Within Stillinger-Weber (force field), CdZn3S4 (space group P-43m) is found to have a volume of 21.1 Å3/atom.
Within DFT-PBE, orthorhombic Tm3Co2Ni2C7 (space group Cmcm, no. 63) is found to have a volume of 9.9 Å3/atom.
rhombohedral Al2PAs (space group R3m, no. 160) was studied in DFT-PBEsol, where its volume equals 21.7 Å3/atom.
t-Te (-1.5% biaxial strain in the (0001) plane) was studied in PBE+D3(BJ), where its volume equals 31.4 Å3/atom. When unstrained Te (P3121) is measured, the volume is 33.99 Å³/atom (diffraction).
trigonal TiO2 (space group P3_221, no. 154) was studied in DFT-PBE, where its volume equals 20.2 Å3/atom. In the lab, TiO2 (P42/mnm) shows a volume of 10.40 Å³/atom (diffraction).
Within DFT-PBE, monoclinic YSc6InN8 (space group C2/m, no. 12) (at 12 GPa) is found to have a volume of 11.4 Å3/atom.
monoclinic Si7C4Ge3 (space group Cm, no. 8) (+3% uniaxial strain along [001]) was studied in PBE+D3, where its volume equals 14.4 Å3/atom.
Mg2Cd2SeTe3 (space group Cm) (-1.6% uniaxial strain along [001]) was studied in DFT (r2SCAN), where its volume equals 32.5 Å3/atom.
Within PET-OMat-S (machine-learned potential), bcc Sn (space group Im-3m, no. 229) is found to have a volume of 27.7 Å3/atom. As measured, Sn (I41/amd) has a volume of 27.05 Å³/atom (diffraction).
trigonal Nb2Te3Se (space group P3m1, no. 156) was studied in PBE+D3(BJ), where its volume equals 23.7 Å3/atom.
Within vdW-DF, monoclinic Cu4ClI3 (space group Cm, no. 8) (at 2 GPa) is found to have a volume of 27.8 Å3/atom.
Within PET-MAD-S 1.6 (machine-learned potential), orthorhombic Ga5N2As3 (space group Imm2, no. 44) (at 6 GPa) is found to have a volume of 16.5 Å3/atom.
Sn2SeTe (space group P4/mmm) was studied in MACE-MPA-0 (machine-learned potential), where its volume equals 30.3 Å3/atom.
orthorhombic Sr3NAs (space group Pnma, no. 62) was studied in DFT-PBEsol, where its volume equals 25.8 Å3/atom.
alpha-Zr (-3.6% biaxial strain in the (0001) plane) was studied in DFT (LDA), where its volume equals 20.9 Å3/atom. In experiments on unstrained Zr (P63/mmc), the volume is 23.28 Å³/atom (diffraction).
monoclinic IrNi7Si8 (space group Cm, no. 8) (at 6 GPa) was studied in DFT-PBEsol, where its volume equals 11.9 Å3/atom.
rhombohedral AgCu2Ti2 (space group R3m, no. 160) was studied in PET-OMat-S (machine-learned potential), where its volume equals 15.2 Å3/atom.
trigonal Si3C2Ge (space group P3m1, no. 156) was studied in rev-vdW-DF2, where its volume equals 13.9 Å3/atom.
orthorhombic W2Ta3 (space group Fmmm, no. 69) (-3% uniaxial strain along [100]) was studied in EAM (force field), where its volume equals 16.9 Å3/atom.
HoMn4As12 (space group Im-3) was studied in DFT-PBE, where its volume equals 17.8 Å3/atom.
Mn2P2O7 (space group C2/m) (started as C2) was studied in MACE-MPA-0 (machine-learned potential) (remark: not the ground state), where its volume equals 12.0 Å3/atom. Experimentally, it has a volume of 11.45 Å³/atom (diffraction).
monoclinic Cu2As2O7 (space group C2, no. 5) was studied in SevenNet-l3i5 (machine-learned potential) (remark: not the ground state), where its volume equals 13.2 Å3/atom. Measurements on Cu2As2O7 (C2/c) find a volume of 12.40 Å³/atom (293 K, diffraction).
Within PET-MAD-S 1.6 (machine-learned potential), tetragonal BaIn4Si3 (space group P4/mmm, no. 123) (remark: doubtful: it relaxed to a cell whose proportions differ from the given one's by over 8%) is found to have a volume of 25.6 Å3/atom.
Ga4PAs3 (space group Pc) was studied in PW91, where its volume equals 23.2 Å3/atom.
hexagonal close-packed Ru (at 2 GPa) was studied in PET-OMat-S (machine-learned potential), where its volume equals 13.7 Å3/atom. Experiment gives Ru (P63/mmc) at ambient pressure a volume of 13.55 Å³/atom (diffraction).
Within r2SCAN+D3(BJ), monoclinic W2Re2S7Se (space group Pm, no. 6) is found to have a volume of 18.1 Å3/atom.
Within DFT-PBEsol, BaHg2As2 (space group I4/mmm) (-2.4% uniaxial strain along [110]) is found to have a volume of 25.2 Å3/atom.
Within WC, InGa3N2As2 (space group Pm) (+2.25% biaxial strain in the (001) plane) is found to have a volume of 18.3 Å3/atom.
Within DFT-PBE, Pb2Pd3Al (space group R-3m) is found to have a volume of 19.4 Å3/atom.
Within DFT-PBEsol, Pd6InBBi (space group P-6) is found to have a volume of 15.4 Å3/atom.
Within rev-vdW-DF2, NbTiSe3Te (space group P3m1) is found to have a volume of 22.6 Å3/atom.
Within SevenNet-l3i5 (machine-learned potential), rhombohedral Hf2Zr2TiN5 (space group R-3m, no. 166) (-0.5% biaxial strain in the (0001) plane) is found to have a volume of 11.5 Å3/atom.